Computed values

| crystal | symmetry | case | experiment | method | remark | result |
|---|---|---|---|---|---|---|
| GeSiO4 | Pmn21 | (100) surface, 8.4 Å film | - | HSE06@PBE | - | calculated band gap E_g 2.98 eV |
| Sc8Cu3AgAl4 | Pm-3m | - | - | SevenNet-l3i5 (machine-learned potential) | - | heat of formation -0.36 eV atom⁻¹ |
| tetragonal Ti2CN(110) | P4/mmm | slab thickness = 10.6 Å | - | DFT (PBE) | doubtful: it includes the strain energy of another functional's geometry | E_surf 1.37 J/m² |
| AgAlTe2 | R-3m | - | AgAlTe2 (I-42d): volume 29.31 Å³/atom (diffraction) | PET-OMAD-S (machine-learned potential) | - | mean atomic volume 23.8 Å³/atom |
| rhombohedral sodium molybdenum oxide (NaMoO2) | R-3m | (11-20) slab, slab thickness = 7.1 Å | - | DFT (PBEsol) | - | near-Fermi-level density of states (DOS, window half-width ≈ 0.2 eV) 0.248 states/eV per atom |
| Ru3Rh | Pm-3m | - | - | DFT (r2SCAN) | - | mean atomic volume 13.6 Å³/atom |
| rhombohedral Sb2Se2Te | R-3m | - | Sb2Se2Te (R3m): volume 28.79 Å³/atom (diffraction) | PBE+D4 | - | mean atomic volume 27.8 Å³/atom |
| tetragonal indium lead telluride (InPbTe2) | P4/mmm | - | - | DFT (PBEsol) | - | near-Fermi-level density of states (DOS, window half-width ≈ 0.2 eV) 0.409 states/eV per atom; average band velocity magnitude at E_F 5.673 10⁵ m/s |
| covellite copper monosulfide | P6_3/mmc | neutral missing Cu atom (VCu) (3-fold site), 36 atoms/cell | - | PBE+D4 | - | near-Fermi-level density of states (DOS, window half-width ≈ 0.4 eV) 0.392 states/eV per atom |
| tetragonal SnSi4Ge5 | I-4 | Al incorporated on the Si sublattice (AlSi), sublattice concentration 1/12 | - | SevenNet-l3i5 (machine-learned potential) | - | substitutional energy -0.14 eV |
| SnGeO4 | Cmmm | (100) surface, 12.9 Å film | - | hybrid DFT (HSE06) | - | calculated band gap E_g 2.22 eV |
| orthorhombic platinum zinc oxide (Pt3ZnO6) | Cmmm | - | - | DFT (PBEsol) | - | calculated largest energy gap near the Fermi level 0.383 eV; calculated HOMO-LUMO gap 0.383 eV |